Computed values

Crystal, Space group, Case, Method, Remark, Result, experiment
PbFCl-type BaFCl, -, +1% axial strain along [110] at fixed cross-section, HSE06@PBE, -, calculated energy gap 6.9 eV, -
cubic CsRbPtCl6, F-43m, pressure: 8 GPa, r2SCAN meta-GGA, without LO-TO splitting, highest optical phonon frequency at Γ 374 cm^-1, -
orthorhombic TiV2NbO8, Pmmm, pressure: 10 GPa, SevenNet-0 (machine-learned potential), -, average volume per atom 11 Å^3/atom, -
tetragonal NiSe, P42/mmc, -, LDA+SOC, -, calculated energy gap 0.0 eV, -
monoclinic CuCrO2, C2/m, -, DFT (PBEsol), -, a-axis lattice constant 4.930 Å; cell parameter along the b axis 2.958 Å; c lattice constant 5.962 Å; crystallographic density D_x 5.836 g cm⁻³; mean nearest-neighbor separation 1.872 Å; angle between the a and c axes of the conventional cell 105.1 deg, -
FeNbO4, Cmmm, -, SCAN, not the ground state, highest spin magnetic moment among all atomic sites 4.139 μB, -
BaO2, Pnma, -, r2SCAN meta-GGA, -, average volume per atom 17 Å^3/atom, BaO2 (I4/mmm): volume 16.33 Å³/atom (diffraction)
cubic Te, Pm-3m, -, DFT (PBE), -, average volume per atom 33 Å^3/atom, Te (P3121): volume 34.00 Å³/atom (diffraction)
orthorhombic AuZn2Sn2, Ccc2, +1.5% [010] uniaxial strain, DFT (PBE), -, a-axis lattice constant 6.046 Å; cell parameter along the b axis 12.07 Å; c lattice constant 6.068 Å; crystallographic density D_x 8.474 g cm⁻³; mean nearest-neighbor separation 2.750 Å; shortest Au nearest-neighbour distance 2.712 Å, -
orthorhombic ordered Zr0.5Ti0.5Si, Pmmm, pressure: 12 GPa, LDA (VWN), -, mean density of states in a window of roughly ±0.2 eV centred on E_F 0.490 states/eV per atom; average electron speed at the Fermi level 5.128 10⁵ m/s, -
AgAuCuSn, P3m1, -2% biaxial strain in the (0001) plane, DFT (PBEsol), -, average volume per atom 19 Å^3/atom, -
trigonal BeCd3S2Se2, P3m1, "(11-20) biaxial strain, ε = +0.5%", DFT (PBEsol), -, strain perpendicular to the (11-20) plane -0.569 %, -